Pb₂SSe (space group P4mm)
functional: HSE06
calculated direct band gap: 0.626 eV
lab value: PbS0.5Se0.5 (alloy, Fm-3m): band gap 0.33 eV (300 K)

Cs₂NaInCl₆ (cesium sodium indium chloride) (space group Fm3̄m), (110)-oriented surface, t_film = 11.1 Å
functional: PBEsol
ionisation energy: 6.84 eV

TiO2(B) (space group C2/m), (001) surface, 18.8 Å film
functional: Buckingham (force field)
surface energy: 1.04 J/m^2
lab value: TiO2 (rutile, P42/mnm): mean surface energy 2.2 J/m² (surface enthalpy)

FeB-type titanium monosilicide(001) slab (space group Pnma), t_film = 10.0 Å
functional: PBE
WF: 4.08 eV

NiFe₄ (space group Fmmm)
functional: EAM (force field)
average volume per atom: 11.5 Å^3/atom

Si2CGe (space group P3m1), Sn substituting for Ge, 1 in 9
functional: PBEsol
energy of substitution: 1.25 eV

MoReS3Se (space group P3m1)
functional: PBE+D3(BJ)
remark: doubtful: the cell's symmetry or starting geometry may have kept it from a lower structure
DOS near EF (about ±0.4 eV): 0.373 states/eV per atom

Mo₄S₃Se₂Te₃ (space group Cm), phosphorus replacing selenium (site 1 of 2), 12.5% P doping
functional: LDA
calculated largest spacing between adjacent energy levels near the Fermi level: 0.391 eV
calculated energy gap between occupied and unoccupied states: 0.000 eV